crystal; space group; case; method; remark; result; expt.
tetragonal Sc4O5; I4/m, tetragonal; -; DFT (PBEsol); -; formation energy per atom -3.34 eV per atom; -
Sb3AsS6; -; freestanding sheet; DFT (PBEsol); -; "unit-cell parameter a 3.736 Å; b 9.942 Å; thickness t measured between outermost atomic centres 5.313 Å"; -
Z-phase NbCrN; -; -; MS2; -; near-Fermi-level density of states (DOS, window half-width ≈ 0.4 eV) 0.373 states/eV per atom; -
monoclinic In2Ga6N7Sb; Pm, monoclinic; point defect In_i×, 32-atom simulation cell, with respect to the elemental phases; DFT (PBEsol); -; formation energy 0.36 eV; -
Zr3CoBi; P21/m; (010) surface, 7.9 Å film; HSE06 hybrid DFT; doubtful: it includes the strain energy of another functional's geometry; E_surf 1.63 J/m2; -
CrB-type YGe(100) slab; -; 6.4 Å thin film; r2SCAN meta-GGA; -; electron work function 3.88 eV; -
Ba3Ga2Si4; C2/m; (110) surface, 7.9 Å film; SOGGA; -; electron work function 3.14 eV; -
rhombohedral Mg5Al9; R-3m, rhombohedral; -; DFT (PBEsol); -; near-Fermi-level density of states (DOS, window half-width ≈ 0.4 eV) 0.416 states/eV per atom; -
orthorhombic MgSc3In(110) slab; Cmcm, orthorhombic; 9.1 Å thin film; LDA (VWN); doubtful: it includes the strain energy of another functional's geometry; E_surf 1.45 J/m2; -
monoclinic SrCuMnTe3(010) slab; P2_1/m, monoclinic; 8.3 Å thin film; r2SCAN meta-GGA; -; electron work function 4.56 eV; -
monoclinic RbCrSnSe4; Pm, monoclinic; point defect V_Se× (site 2 of 4), periodic cell with 28 atoms; DFT (PBEsol); -; "cell spin magnetic moment 10 Bohr magnetons; largest local spin magnetic moment μ_spin 2.751 Bohr magnetons"; -
SiO2; P6322; Mg substituting for Si, 1 in 12; HLE17; -; "cell spin magnetic moment 1.994 Bohr magnetons; largest local spin magnetic moment μ_spin 0.421 Bohr magnetons"; -
NiCu; -; (001)-oriented film, t ≈ 12 Å, outermost Cu atoms replaced with Mn; HSE06 hybrid DFT; -; "near-Fermi-level density of states (DOS, window half-width ≈ 0.2 eV) 0.182 states/eV per atom; spin polarisation in the vicinity of the Fermi level 21.05 %; largest local spin magnetic moment μ_spin 4.255 Bohr magnetons"; -
orthorhombic Ga2MnWO8(010) slab; Cmmm, orthorhombic; 10.0 Å thin film; DFT (PBEsol); -; ionization potential 6.74 eV; -
monoclinic Ti3TeSe2; C2/m, monoclinic; -; rev-vdW-DF2; doubtful: it relaxed to a cell whose proportions differ from the given one's by over 8%; "near-Fermi-level density of states (DOS, window half-width ≈ 0.4 eV) 0.744 states/eV per atom; ΔE_mix vs. P4/nmm TiTe and P4/nmm TiSe 9.878 meV per atom"; -
In2STe2; Imm2; (100) surface, 8.7 Å film; EV93; -; electron affinity 3.51 eV; -
tetragonal FePd9Sn2; P4/mmm, tetragonal; point defect O_i×, periodic cell with 24 atoms; HSE12s; -; "cell spin magnetic moment 9.334 Bohr magnetons; largest local spin magnetic moment μ_spin 4.056 Bohr magnetons"; -
triclinic ordered CdSi0.5Ge0.5P0.5As1.5; P1, triclinic; -; PET-MAD-S 1.6+D3(BJ) (machine-learned potential); -; V/N 23.5 Å³/atom; -
monoclinic ordered Hf0.25Zr0.25Ti0.5Se2; C2/m, monoclinic; -; HSE06+D3(BJ); -; calculated smallest direct gap 0.412 eV; -
BiSb3Se4Te2; Cm; sheet, 1 layer; r2SCAN+rVV10; -; calculated band gap 1.12 eV; -
trigonal ordered Ta0.5Nb0.5C; P31m, trigonal; point defect V_Ta× (3-fold site), periodic cell with 36 atoms; HSE06 hybrid DFT; -; near-Fermi-level density of states (DOS, window half-width ≈ 0.4 eV) 0.302 states/eV per atom; -
monoclinic Hf10PtSb5; C2, monoclinic; point defect V_Hf× (15-fold site), 32-atom simulation cell, with respect to the elemental phases; TM; doubtful: it includes the strain energy of another functional's geometry; formation energy 2.50 eV; -
MgCN2; R-3m; (11-20) surface, 4.9 Å film; MGGAC; -; electron affinity 1.41 eV; -
GaO; -; (110)-oriented film, t ≈ 9 Å, outermost Ga atoms replaced with Al; HSE03; doubtful: a missing or small moment may come from starting with too little spin, or none; calculated band gap 0.00 eV; -
monoclinic CuAlSTe(010) slab; Cc, monoclinic; 7.9 Å thin film; N12; -; ionization potential 4.96 eV; -
cubic PdAgZn2(110) slab; Fm-3m, cubic; 4.3 Å thin film; r2SCAN+D3(BJ); doubtful; near-Fermi-level density of states (DOS, window half-width ≈ 0.2 eV) 0.273 states/eV per atom; -
orthorhombic Ca2CdSb2(010) slab; Pnma, orthorhombic; 9.2 Å thin film; r2SCAN meta-GGA; -; E_surf 0.81 J/m2; -
trigonal Co2PtTe6(11-20) slab; P-31m, trigonal; 13.4 Å thin film; HISS; -; near-Fermi-level density of states (DOS, window half-width ≈ 0.2 eV) 0.537 states/eV per atom; -
orthorhombic BeGeN2(010) slab; Pna2_1, orthorhombic; 14.8 Å thin film; HISS+SOC; -; calculated band gap 4.65 eV; bulk BeGeN2 (Pmc21): band gap = 4.9 eV (powder, diffuse reflectance)
trigonal SrZnO2; P3_121, trigonal; point defect P_O, 1-in-18 replacement; DD-RSH-CAM; doubtful; calculated widest band gap in the vicinity of the Fermi level 2.811 eV; SrZnO2 (Pnma): band gap = 3.95 eV (nanostructure, optical absorption edge)
monoclinic Y3ScAl4O12; Pm, monoclinic; -; HSE06 hybrid DFT; -; "polycrystalline shear modulus in the Voigt-Reuss-Hill approximation 124.7 GPa; E_Hill 313.5 GPa; ΔE_mix vs. Pnma ScAlO3 and Pnma YAlO3 12.49 meV per atom; Poisson's ratio (Hill) 0.257; polycrystalline longitudinal sound velocity 8.635 km s⁻¹; transverse elastic wave velocity in the polycrystal 4.939 km s⁻¹"; -
trigonal HfZrPtTe6; P3m1, trigonal; point defect V_Te× (site 3 of 6), periodic cell with 36 atoms; r2SCAN+D3(BJ); doubtful: the average over energy may be far from the value at the Fermi level itself, and can even change the other way; near-Fermi-level density of states (DOS, window half-width ≈ 0.4 eV) 0.320 states/eV per atom; -